Crystal, Symmetry, System, Functional, Remark, Result, expt.
AlAs₇Ga₆InSb, #8, uniaxially strained by -1% along [001], DFT-PBEsol, doubtful: the gap is so narrow that the bands may be inverted, electron effective mass m* 0.03 m_e, -
moncheite (PtTe₂), -, -, DFT-HSE06, -, volume per atom 25.1 Å3/atom, volume = 24.43 Å³/atom (diffraction)